When Sc5FeSe6 in P-31m is calculated with PET-OMat-S (machine-learned potential) (remark: not the ground state; without LO-TO splitting), the highest Γ-point phonon frequency is 269 1/cm.
When trigonal HfSn<sub>2</sub>S<sub>3</sub>Se<sub>3</sub> in P3m1, #156 is calculated with rVV10 (remark: without LO-TO splitting), the highest Γ-point phonon frequency is 308 1/cm.
When kesterite Ag2ZnGeS4 in I-4, No. 82 (in the Ag2ZnSiS4 lattice) is calculated with PET-MAD-S 1.6 (machine-learned potential) (remark: without LO-TO splitting), the highest Γ-point phonon frequency is 373 1/cm.
When tetragonal GeS<sub>2</sub> in I-42d, #122 ((001) in-plane biaxial strain of +3%) is calculated with LDA (remark: doubtful: it relaxed to a cell whose proportions differ from the given one's by over 8%; without LO-TO splitting), the highest Γ-point phonon frequency is 402 1/cm.
When triclinic AsOF in P-1, #2 (at 2 gigapascals) is calculated with r2SCAN+D3(BJ) (remark: without LO-TO splitting), the highest Γ-point phonon frequency is 709 1/cm.
When tetragonal MgHg<sub>4</sub>Se<sub>4</sub>Te in I-4m2, #119 ((001) in-plane biaxial strain of +2.4%) is calculated with r²SCAN (remark: without LO-TO splitting), the highest Γ-point phonon frequency is 269 1/cm.
When PtAg3 in Pm-3m (+2% uniaxial strain along [111]) is calculated with r²SCAN (remark: doubtful: differences from other cells or methods may come from unequal k-meshes, smearings or other settings; without LO-TO splitting), the highest Γ-point phonon frequency is 176 1/cm.
We ran GGA-PBEsol on AuAlSnS4 in I-4 (remark: without LO-TO splitting) and found that its highest Γ-point phonon frequency is 435 1/cm.
When Zr4NiCo in I422 is calculated with GGA-PBEsol (remark: without LO-TO splitting), the highest Γ-point phonon frequency is 209 1/cm.
When rhombohedral Pt<sub>2</sub>NiAl<sub>3</sub> in R3m, #160 is calculated with r²SCAN (remark: without LO-TO splitting), the highest Γ-point phonon frequency is 323 1/cm.
We ran GGA-PBEsol on orthorhombic B<sub>5</sub>N<sub>3</sub>PAs in Imm2, #44 (at 4 gigapascals) (remark: without LO-TO splitting) and found that its highest Γ-point phonon frequency is 1033 1/cm.
When monoclinic Sr<sub>2</sub>N<sub>2</sub>F in C2/c, #15 is calculated with HSE06 (remark: without LO-TO splitting), the highest Γ-point phonon frequency is 1284 1/cm.
We ran MACE-MPA-0 (machine-learned potential) on TaAu in Pmmn (remark: doubtful: it relaxed to a cell whose proportions differ from the given one's by over 8%; without LO-TO splitting) and found that its highest Γ-point phonon frequency is 142 1/cm.
We ran r²SCAN on rhombohedral Cd<sub>4</sub>SSe<sub>3</sub> in R3m, #160 ((0001) in-plane biaxial strain of -1%) (remark: without LO-TO splitting) and found that its highest Γ-point phonon frequency is 277 1/cm.
When beta-cristobalite SiO<sub>2</sub> in I-42d, #122 (+4.5% biaxial strain parallel to (110), zero out-of-plane strain) is calculated with r²SCAN (remark: without LO-TO splitting), the highest Γ-point phonon frequency is 1152 1/cm. As measured, unstrained SiO2 (P42/mnm) has a highest zone-centre phonon of 966.2 cm⁻¹ (Raman).
We ran r²SCAN on tetragonal Ag<sub>2</sub>SeI<sub>4</sub> in I4/m, #87 (remark: without LO-TO splitting) and found that its highest Γ-point phonon frequency is 137 1/cm.
When cubic NiAuTe in F-43m, #216 (at the lattice parameters of NiCuTe) is calculated with r²SCAN (remark: without LO-TO splitting), the highest Γ-point phonon frequency is 242 1/cm.
We ran GGA-PBEsol on orthorhombic Al<sub>3</sub>GaSb<sub>2</sub>Bi<sub>2</sub> in Fmm2, #42 (uniaxial [010] strain of -3%) (remark: without LO-TO splitting) and found that its highest Γ-point phonon frequency is 320 1/cm.
We ran r²SCAN on trigonal Ga<sub>2</sub>AlN<sub>3</sub> in P3m1, #156 (uniaxial [0001] strain of +3%) (remark: without LO-TO splitting) and found that its highest Γ-point phonon frequency is 731 1/cm.
When monoclinic PtAu<sub>2</sub> in C2/m, #12 (uniaxial strain ∥ [100]: +2.4%, transverse dimensions constant) is calculated with EAM (force field) (remark: without LO-TO splitting), the highest Γ-point phonon frequency is 124 1/cm.
When orthorhombic Hf<sub>2</sub>Ti<sub>2</sub>CN<sub>3</sub> in Cmmm, #65 is calculated with GGA-PBEsol (remark: without LO-TO splitting), the highest Γ-point phonon frequency is 735 1/cm.
We ran PET-OMAD-S (machine-learned potential) on Rb2Te5 in C2/m (remark: without LO-TO splitting) and found that its highest Γ-point phonon frequency is 137 1/cm.
We ran PET-OMAD-S+D3(BJ) (machine-learned potential) on KSbS2 in P-3m1 (remark: without LO-TO splitting) and found that its highest Γ-point phonon frequency is 262 1/cm.
We ran PET-MAD-S 1.6 (machine-learned potential) on trigonal MgHg<sub>2</sub>Zn<sub>3</sub>S<sub>6</sub> in P3m1, #156 (at 1.5 gigapascals) (remark: without LO-TO splitting) and found that its highest Γ-point phonon frequency is 399 1/cm.